compound	symmetry	case	functional	remark	result	experiment
fluorite-type SrF₂	-	under biaxial strain of +1.6% in the (110) plane	PBE+D3(BJ)	-	V/N 17 Å^3/atom	unstrained SrF2 (Fm-3m): volume = 16.26 Å³/atom (diffraction)
tetragonal PbZrO₂Se	P4/mmm	at 20 GPa	PBEsol	doubtful: the cells may differ in a second way, such as a distortion that only some of them made, so their differences needn't come from the stated change	m_h* (harmonic average over directions) 0.117 m_e	-
MgCdSe2	R3m	+1% biaxial strain in the (10-10) plane	PBE0@PBE	-	calculated bandgap 2.7 eV	-
monoclinic Si₃N₂P₂	Pm	-	PBE	-	density ρ 3.020 g/cm³; average nearest-neighbour interatomic distance 1.945 Å; lattice parameter a 7.538 Å; unit cell dimension b 3.116 Å; lattice parameter c 8.541 Å; angle between the a and c axes of the conventional cell 107.2 deg	-